Computed values

compound; symmetry; system; theory; remark; result; measured
MnP-type FeAs; Pnma; +1.5% biaxial strain in the (100) plane; DFT-PBEsol; -; atomic volume 13.1 Å3/atom; unstrained FeAs (Pnma): volume 13.82 Å³/atom (diffraction)
MoNiSi; F-43m; -; revPBE; -; magnetization M 0.47 μB/atom; -
SnGe3Se4; Pm, #6; -; DFT-PBE; -; directionally averaged hole effective mass (harmonic mean) 0.361 mₑ; -
IrCuAl2; P4/mmm, #123; (100) biaxial strain, ε∥ = -3%, ε⊥ = 0; DFT-PBE; without LO-TO splitting; ω_max(Γ) 421 cm⁻¹; -